DFT results

1. C1 Pt1 Si1 Sn1 (space group P3m1), fixed PbSiCSn cell: rev-vdW-DF2 (remark: doubtful: a control may not isolate what it is meant to, or may not be quite as described) electronic density of states near the Fermi level (within about 0.4 eV) 0.408 states/eV per atom
2. ordered Mg0.5Hg0.5S (space group R3m), -2.4% equibiaxial strain in (0001): PET-OMAD-S (machine-learned potential) atomic volume 23.2 Å³/atom
3. Hf1 N4 Ti2 Zr1 (space group Cm), [010] axis strained by +3%, remaining dimensions unchanged: DFT-r2SCAN calculated electronic band gap 0.00 eV
4. ZrHf5C6 (space group C2/m): PW91 calculated electronic band gap 0.00 eV
5. Bi1 O6 Sr2 V1 (space group I4/m): DFT-PBE hole eff. mass (directional harmonic avg.) 0.339 m_e
6. Fe2 La4 O19 Os4 (space group I222): DFT-r2SCAN largest atomic spin magnetic moment 3.950 Bohr magnetons
7. Pt1 Rh1 (space group R-3m), +3.6% [1-100]/[11-20] shear strain: DFT-PBEsol average nearest-neighbour interatomic distance 2.683 Å, minimum first-shell distance around Rh 2.683 Å, d_max from Rh to its first coordination shell 2.768 Å
8. Br8 Fe1 Zn3, two-dimensional (2D) nanosheet: DFT-PBEsol total magnetic moment per atom 0.33 Bohr magnetons per atom
9. In1 Na1 Te2 (space group I4/mcm): DFT-PBE hole eff. mass (directional harmonic avg.) 0.505 m_e
10. Co2PtNi (space group Cmmm): DFT-PBE electronic density of states near the Fermi level (within about 0.2 eV) 1.058 states/eV per atom, mean Fermi velocity ⟨v_F⟩ 3.296 10⁵ m/s, spin polarization ratio near the Fermi energy -67.79 %, largest atomic spin magnetic moment 1.731 Bohr magnetons
11. Pb1 Pd2 Y2 (space group P4/mbm): DFT-PBEsol (remark: doubtful) electronic density of states near the Fermi level (within about 0.2 eV) 0.561 states/eV per atom
12. tetragonal BFO, +3% equibiaxial strain in (001): rev-vdW-DF2 calculated electronic band gap 0.51 eV
13. Al6Se7 (space group P21/m): DFT-PBEsol E_form -0.65 eV per atom
14. Ga1 In1 O6 Zn3 (space group R3m): DFT-PBEsol E_form -1.62 eV per atom
15. Ga1 In1 O3 (space group Cm), +3% equibiaxial strain in (100): DFT-PBE lattice constant a 12.05 Å, cell length b 3.323 Å, c 6.640 Å, crystal density 6.073 g/cm³, average nearest-neighbour interatomic distance 1.987 Å, minimum first-shell distance around Ga 1.909 Å
16. P2 Pt1 Si3 (space group P1): DFT-PBEsol E_form -0.46 eV per atom
17. Cd3 Se1 Te2 (space group Imm2), +2.4% [010]/[100] shear strain: bond-order (force field) strain energy 0.795 meV per atom, τ 0.330 GPa
18. alpha-lithium aluminum oxide: DFT-PBEsol crystal density 3.400 g/cm³, average nearest-neighbour interatomic distance 1.962 Å, lattice constant a 2.804 Å, c 14.19 Å, ⟨d_NN⟩ (Al site, 6-fold coordination) 1.916 Å [experiment: density = 3.41 g/cm³ (α), a = 2.801, c = 14.214 Å (α, NaHF2 type)]
19. TiAl3 (space group I4/mmm), on the lattice of ZrAl3: LDA (VWN) electronic density of states near the Fermi level (within about 0.2 eV) 0.382 states/eV per atom
20. As1 Ca3 Cl3 (space group Pm-3m): PBE0@PBE calculated electronic band gap 3.54 eV
21. ordered In0.5Al0.5N (space group P3m1): PBEsol0 calculated electronic band gap 2.72 eV [experiment: In0.5Al0.5N (alloy, wurtzite, P63mc): optical gap = 2.56 eV (film, sputtered on sapphire, degenerate n-type 10^20-10^21 cm-3, Burstein-Moss shifted)]
22. Br1 Ge2 P1, two-dimensional (2D) nanosheet, uniaxial Δa/a_0 = -1.2%, with a the shortest lattice vector: HSE06@PBE ionization potential 5.77 eV
23. ordered W0.5Mo0.5O3, two-dimensional (2D) nanosheet: DFT-PBE (remark: doubtful) E_vac − E_CBM 7.90 eV
24. Li2BiAsF12 (space group P-1), +0.8% biaxial strain in the (001) plane: SevenNet-l3i5 (machine-learned potential) strain energy 0.211 meV per atom, avg. in-plane stress (+ = tension) 0.299 GPa
25. Al1 Ga3 N3 Sb1 (space group Pmm2): DFT (LDA) crystal density 5.481 g/cm³, average nearest-neighbour interatomic distance 2.008 Å, lattice constant a 3.092 Å, cell length b 3.142 Å, c 12.47 Å, ⟨d_NN⟩ (N site, 4-fold coordination) 1.926 Å
26. ordered AlP0.5As0.5 (space group P3m1), -0.75% equibiaxial strain in (0001): DFT-r2SCAN strain energy 1.443 meV per atom, avg. in-plane stress (+ = tension) -1.436 GPa
27. beta-TaNO: DFT-r2SCAN (remark: doubtful) hole eff. mass (directional harmonic avg.) 1.228 m_e
28. SnO2, sheet: DFT-PBE ionization potential 8.73 eV
29. Mn3Co3AsSbP (space group P-6): DFT-r2SCAN total magnetic moment per atom 1.36 Bohr magnetons per atom
30. α-Si3N4 (space group P31c), -0.5% uniaxial strain along [0001]: DFT-PBEsol atomic volume 10.5 Å³/atom [experiment: unstrained Si3N4 (P31c): volume = 10.49 Å³/atom (diffraction)]
31. Hf2ZrS3Se3 (space group P3m1): r2SCAN+D3(BJ) hole eff. mass (directional harmonic avg.) 0.280 m_e
32. Al2 Ni1 (space group Immm), -2.4% equibiaxial strain in (001): RPBE atomic volume 13.6 Å³/atom